Computed values

Calculations on a 2D slab of hexagonal PtS₂ [P6₃mc, No. 186] (4L) with HSE06+D3(BJ) yield a calculated smallest valence-to-conduction band gap at the same k-point of 1.972 eV.
With TM, we obtain for orthorhombic Cd₂HgSeTe₂ [Cmc2₁, No. 36] a calculated smallest valence-to-conduction band gap at the same k-point of 0.401 eV.
Calculations on the monoclinic LaNbO₄(110) surface (d_slab = 4.9 Å) with r²SCAN yield a calculated smallest valence-to-conduction band gap at the same k-point of 4.830 eV. Experimentally, bulk LaNbO4 (monoclinic fergusonite, C2/c) has a band gap of 4.35 eV (powder, UV-vis diffuse reflectance).
With HISS, we obtain for the (100) surface of Cs3VO2S2 [Imm2] (13.0 Å film) a calculated smallest valence-to-conduction band gap at the same k-point of 3.689 eV.
With HSE06, we obtain for the (100) surface of RaPo3 [P4/mbm] (8.2 Å film) a calculated smallest valence-to-conduction band gap at the same k-point of 1.439 eV.
Calculations on a sheet of LiTlCl4 [C2/m] (2 layers) with rVV10 yield a calculated smallest valence-to-conduction band gap at the same k-point of 1.941 eV.
With HSE06@PBE, we obtain for the orthorhombic MgHf₂O₅(010) surface [Cmcm, No. 63] (d_slab = 10.3 Å) a calculated smallest valence-to-conduction band gap at the same k-point of 5.133 eV.
Calculations on the tetragonal HfS(100) surface [I4₁md, No. 109] (d_slab = 11.8 Å) with HSE06 yield a calculated smallest valence-to-conduction band gap at the same k-point of 0.328 eV.
Calculations on the (100) surface of LiCl2 [P-1] (7.0 Å film) with HISS yield a calculated smallest valence-to-conduction band gap at the same k-point of 5.274 eV.
With r²SCAN+D3(BJ)-ATM, we obtain for the monoclinic YAl₃O₆(001) surface [C2/c, No. 15] (d_slab = 10.2 Å) a calculated smallest valence-to-conduction band gap at the same k-point of 4.387 eV.
With HSE06, we obtain for the tetragonal In₂AlNAs₂(100) surface [I4̄m2, No. 119] (d_slab = 7.9 Å) a calculated smallest valence-to-conduction band gap at the same k-point of 0.547 eV.
Calculations on the triclinic Sr₂CrN₃(001) surface [P1̄, No. 2] (d_slab = 12.1 Å) with HISS yield a calculated smallest valence-to-conduction band gap at the same k-point of 2.887 eV.
With GGA-PBEsol, we obtain for the (010) surface of Cs2PdSb2 [Cmcm] (7.5 Å film) a calculated smallest valence-to-conduction band gap at the same k-point of 1.083 eV.
With GGA-PBEsol, we obtain for the cubic Rb₂PoBr₆(111) surface [Fm3̄m, No. 225] (d_slab = 12.5 Å) a calculated smallest valence-to-conduction band gap at the same k-point of 2.523 eV.
With HISS, we obtain for the orthorhombic SrZnO₂(100) surface [Pna2₁, No. 33] (d_slab = 9.4 Å) a calculated smallest valence-to-conduction band gap at the same k-point of 3.911 eV. Experimentally, SrZnO2 (Pnma) has a band gap of 3.95 eV (nanostructure, optical absorption edge).
With GGA-PBEsol, we obtain for the (010) surface of MgAgInSe3 [Cm] (4.2 Å film) a calculated smallest valence-to-conduction band gap at the same k-point of 1.677 eV.